Benchmark for AlPO4 (C2)

### Volume
| source | value | notes |
|---|---|---|
| r²SCAN | 16.17 Å³/atom | calculated |
| experiment | 15.72 Å³/atom | diffraction |